According to SevenNet-l3i5 (machine-learned potential), orthorhombic WSnS2Te2 [Imm2, #44] (remark: doubtful: it relaxed to a cell whose proportions differ from the given one's by over 8%) has a GH of 5.46 GPa, a polycrystalline Young's modulus (Hill) of 14.22 GPa, a ν (Hill average) of 0.301, an isotropic aggregate VP of 1.809 km s⁻¹, an aggregate shear-wave velocity VS of 0.964 km s⁻¹ and a θD^el of 104.0 K.
At the PBE+U level, Gd3MoC7 [Cmcm] shows a cell parameter a of 3.794 Å, a unit-cell parameter b of 18.11 Å and a lattice parameter c of 8.040 Å.
According to HSE06@PBE, GaS [P-6m2] has a calculated min. direct gap of 2.506 eV. As measured, GaS (P63/mmc) has a smallest direct gap of 2.8 eV (298 K, approximate one-photon absorption edge).
At the WC level, B2 IrAl shows a mean Fermi speed of 4.520 10⁵ m/s, a direction-averaged ωp of 4.394 eV and a ρ × λ (directional average) of 22.78 10⁻¹⁶ Ω m².
According to PBE+D3(BJ), rock-salt AgCl [Fm-3m] (-3% biaxial strain in the (110) plane) has an energy difference ΔE with respect to the unstrained lattice of 4.432 meV atom⁻¹ and a direction-averaged in-plane stress σip (positive for tension) of -1.127 GPa.
According to HSE06@PBE, cubic cesium lead tribromide has a calculated E_gap of 1.99 eV.
According to GGA-PBEsol, CO2 [Ima2] has an atomic volume of 9.2 Å³/atom. In experiments on CO2 (Pa-3), the volume is 14.82 Å³/atom (150 K, diffraction).
At the HSE06@PBE level, a two-dimensional (2D) nanosheet of MoSSe (remark: doubtful) shows an electron affinity (EA) of 3.54 eV.